DFT results

| formula | symmetry | case | theory | remark | result | experiment |
|---|---|---|---|---|---|---|
| Rh-Co-Pb compound Rh2CoPb | I4/mmm | - | vdW-DF2 | - | ΔEf 0.19 eV per atom | - |
| Rb2KYF6 | Fm-3m | - | HSE06 | - | computed energy band gap 8.15 eV | - |
| titanium copper telluride Ti6CuTe2 | P-62m | - | SG4 | - | DOS within ~0.2 eV of EF 0.699 states/eV per atom | - |
| rubidium molybdenum bromide Rb2MoBr6 | Fm-3m | - | GGA-PBEsol | - | ΔEf -1.27 eV per atom | - |
| MnPb4 | Fmmm | +2% biaxial strain in the (001) plane | CHGNet 0.3.0 (machine-learned potential) | not the ground state | volume 31.6 Å³/atom | - |
| α-Mg2C3 | - | -1% isotropic strain within the (001) plane | LMBJ | doubtful | orientationally averaged effective hole mass (harmonic average) 1.443 m0 | - |
| yttrium nickel antimonide YNiSb | F-43m | +0.8% isotropic strain within the (001) plane | SCAN | - | volume 21.0 Å³/atom | unstrained YNiSb (F-43m): volume = 20.96 Å³/atom (diffraction) |
| Sn3HfS3Se5 | P3m1 | (0001)-plane biaxial strain: +2%, cell clamped out of plane | HSE06 | - | computed smallest valence-to-conduction band gap at the same k-point 1.762 eV; median optical transition energy 5.245 eV | - |
| copper cobalt iodide Cu2CoI4 | Fmm2 | - | GGA-PBEsol | - | net magnetization 0.00 μ_B/atom | - |
| Cs2TlCl3 | Immm | - | HSE06 | - | volume 40.4 Å³/atom | - |
| strontium ruthenium oxide SrRuO3 | P21/m | - | HSE06 | - | Debye temperature from elastic wave velocities 490.0 K | SrRuO3 (Pnma): Debye temperature = 448 K (polycrystal, from elastic constants, speeds of sound) |
| PAt3 | R-3 | +0.75% isotropic strain within the (0001) plane | TASK | - | computed energy band gap 1.83 eV | - |
| C10H6Te2 | P-1 | - | HSE06+D3 | - | volume 13.2 Å³/atom | volume = 13.11 Å³/atom (298 K, diffraction) |
| C4H6N6Se3 | C2/c | - | HSE06+D3(BJ) | - | computed energy band gap 2.04 eV | - |
| KLaTi2O6 | C2/m | - | r²SCAN | doubtful | orientationally averaged effective hole mass (harmonic average) 1.481 m0 | - |
| strontium magnesium hydride Sr2MgH6 | P-3m1 | - | GGA-PBEsol | - | C33 97.95 GPa; C44 43.02 GPa; isotropic Poisson ratio (VRH) 0.172; vL (polycrystal) 5.631 km s⁻¹; S-wave velocity of the polycrystalline material 3.545 km s⁻¹; Debye temperature from elastic wave velocities 511.8 K | - |